DFT results

Within PBEsol, alpha-titanium monoxide is found to have an electronic density of states near the Fermi level (within about 0.2 eV) of 0.391 states/eV per atom.

Co₃Fe₄Ni (space group P4/mmm) was studied in PBE, where its electronic density of states near the Fermi level (within about 0.2 eV) equals 1.066 states/eV per atom, its spin polarization ratio near the Fermi energy equals -71.68 % and its largest local magnetic moment (spin contribution) equals 2.752 Bohr magnetons.

CuRuTaTi (space group F-43m) (-2.4% equibiaxial strain in (001), other strain components zero) was studied in PBE, where its electronic density of states near the Fermi level (within about 0.2 eV) equals 0.771 states/eV per atom, its ⟨vF⟩ equals 2.727 10⁵ m/s, its strain energy per atom equals 24.20 meV/atom and its half-trace of the in-plane stress tensor (compression negative) equals -10.40 GPa.

Within LDA, ordered Zn₀.₅Cd₀.₅O (space group P4/mmm) (ε_biax = +2.4% in the (100) plane) is found to have an electronic density of states near the Fermi level (within about 0.2 eV) of 0.090 states/eV per atom, a strain energy per atom of 10.56 meV/atom and a half-trace of the in-plane stress tensor (compression negative) of 6.184 GPa.

Within PBE, ZrMoN2 (space group P-3m1) (+1.5% biaxial strain in the (0001) plane) (remark: doubtful) is found to have an electronic density of states near the Fermi level (within about 0.2 eV) of 0.381 states/eV per atom.

CoMn (space group P-6m2) was studied in LDA (VWN), where its electronic density of states near the Fermi level (within about 0.2 eV) equals 1.302 states/eV per atom and its ⟨vF⟩ equals 3.193 10⁵ m/s.

Within rVV10, CrNbS₄ (space group P-6m2) (remark: doubtful) is found to have an electronic density of states near the Fermi level (within about 0.2 eV) of 0.500 states/eV per atom, a polycrystalline shear modulus in the Voigt-Reuss-Hill approximation of 26.07 GPa, a VRH Young's modulus of 67.26 GPa, a C11 of 173.2 GPa, a C12 of 57.36 GPa and a C13 of 12.01 GPa.

Within revTPSS, Al₂Mo₃Nb₃ (space group Pmm2) (+1.6% axial strain in the [100] direction) is found to have an electronic density of states near the Fermi level (within about 0.2 eV) of 0.930 states/eV per atom.

Within rSCAN, CInZr₂ MAX phase (space group P6₃/mmc) (remark: doubtful: the average over energy may be far from the value at the Fermi level itself, and can even change the other way) is found to have an electronic density of states near the Fermi level (within about 0.2 eV) of 0.267 states/eV per atom.

Within r2SCAN, D023 hafnium trialuminide (at 5 gigapascals) is found to have an electronic density of states near the Fermi level (within about 0.2 eV) of 0.266 states/eV per atom and a m.p. of 2051 K. When HfAl3 (I4/mmm) at ambient pressure is measured, the melting point is 1863 K (assessed phase diagram).

ordered W₀.₅Mo₀.₅N (space group Imm2) (+2% axial strain in the [100] direction) was studied in r2SCAN, where its electronic density of states near the Fermi level (within about 0.2 eV) equals 0.517 states/eV per atom, its ⟨vF⟩ equals 5.881 10⁵ m/s, its strain energy per atom equals 6.756 meV/atom and its uniaxial tensile stress (negative in compression) equals 10.50 GPa.

Within PBE, CN₃Ru₃Ti (space group P3m1) is found to have an electronic density of states near the Fermi level (within about 0.2 eV) of 0.561 states/eV per atom.

Au₂Ga₃Ir₂Si₃ (space group Pm) was studied in revPBE, where its electronic density of states near the Fermi level (within about 0.2 eV) equals 0.238 states/eV per atom.

Within LDA, Mn₃PtRu₂Sb₃ (space group P3m1) is found to have an electronic density of states near the Fermi level (within about 0.2 eV) of 0.666 states/eV per atom, a spin polarization ratio near the Fermi energy of 15.65 % and a largest local magnetic moment (spin contribution) of 3.575 Bohr magnetons.

alpha′-Ag₃In (ε_biax = +1.6% in the (111) plane) was studied in PBE, where its electronic density of states near the Fermi level (within about 0.2 eV) equals 0.318 states/eV per atom, its ⟨vF⟩ equals 11.70 10⁵ m/s and its half-trace of the in-plane stress tensor (compression negative) equals 1.221 GPa.

Within r2SCAN, Ga₂La₃Pd₃Tl (space group P3) (with the lattice vectors of Mg₃La₃TlGa₂) is found to have an electronic density of states near the Fermi level (within about 0.2 eV) of 0.897 states/eV per atom.

ordered Ta₀.₅Nb₀.₅Al₃ (space group C2/m) was studied in LDA, where its electronic density of states near the Fermi level (within about 0.2 eV) equals 0.139 states/eV per atom.

Within PBEsol, delta-ZrH2 (space group Fm-3m) is found to have an electronic density of states near the Fermi level (within about 0.2 eV) of 0.457 states/eV per atom and a ⟨vF⟩ of 2.612 10⁵ m/s.

Within PBEsol, CoHf₂ (space group Fm-3m) is found to have an electronic density of states near the Fermi level (within about 0.2 eV) of 0.849 states/eV per atom, a ⟨vF⟩ of 3.455 10⁵ m/s, a polycrystalline shear modulus in the Voigt-Reuss-Hill approximation of 23.17 GPa, a VRH Young's modulus of 65.78 GPa, a C11 of 246.6 GPa and a C12 of 80.43 GPa.

Ag₇Li (space group Fm-3m) ([110] axis strained by +1.6%, remaining dimensions unchanged) was studied in RPBE, where its electronic density of states near the Fermi level (within about 0.2 eV) equals 0.273 states/eV per atom.

Within PBE, AlC₂CdZr₄ (space group P-6m2) is found to have an electronic density of states near the Fermi level (within about 0.2 eV) of 0.584 states/eV per atom.

YbSi (space group Cmcm) (+3% biaxial strain in the (100) plane, other dimensions held) was studied in r2SCAN, where its electronic density of states near the Fermi level (within about 0.2 eV) equals 0.316 states/eV per atom, its ⟨vF⟩ equals 4.294 10⁵ m/s, its strain energy per atom equals 18.22 meV/atom and its half-trace of the in-plane stress tensor (compression negative) equals 3.945 GPa.

Within PBE, a sheet of ordered PdSe₀.₅Te₀.₅ is found to have an electronic density of states near the Fermi level (within about 0.2 eV) of 1.023 states/eV per atom.

Within r2SCAN, famatinite-type Cu₃SbSe₄ (+3% shear deformation between [110] and [001]) is found to have an electronic density of states near the Fermi level (within about 0.2 eV) of 0.259 states/eV per atom, a strain energy per atom of 2.068 meV/atom and a shear component of the stress tensor of 0.970 GPa.